Simulation summary

tetragonal GeO2
functional: r²SCAN
volume: 9.3 Å3/atom
measured: volume = 9.20 Å³/atom (diffraction)

MoRu5 (space group P-62m)
functional: OFR2
N(E) within ~0.2 eV of EF: 0.782 states/eV per atom

Rb2K2Na4Se3S (space group #107)
functional: SevenNet-0 (machine-learned potential)
volume: 30.4 Å3/atom

Sc2Mn2RuSn (space group C2/m)
functional: HSE
net spin moment: 1.28 Bohr magnetons per atom

Ga5P2As2Sb (space group #160)
functional: GAM
frequency of the lowest Γ-point optical mode (negative values denote imaginary frequencies): 42.07 cm^-1

SrYPt2 (space group Amm2)
functional: PET-MAD-S 1.6 (machine-learned potential)
frequency of the lowest Γ-point optical mode (negative values denote imaginary frequencies): 70.28 cm^-1

ZrPt4Sn (space group F-43m)
functional: BEEF-vdW
N(E) within ~0.2 eV of EF: 0.576 states/eV per atom
G_VRH: 52.49 GPa
Young's modulus (Voigt–Reuss–Hill average): 142.8 GPa
single-crystal elastic constant C11: 220.5 GPa
single-crystal elastic constant C12: 144.4 GPa
single-crystal elastic constant C44: 65.11 GPa

ScInN2 (space group #115)
functional: r²SCAN
average electron effective mass: 0.28 m₀